We ran DFT (PBEsol) on Tl4As3Bi [No. 215] (remark: without LO-TO splitting) and found that its highest zone-center phonon is 170 cm-1.
When AlSb [F-43m] is calculated with DFT (PBEsol), the volume is 29 Å³/atom. In experiments on it, the volume is 28.86 Å³/atom (diffraction).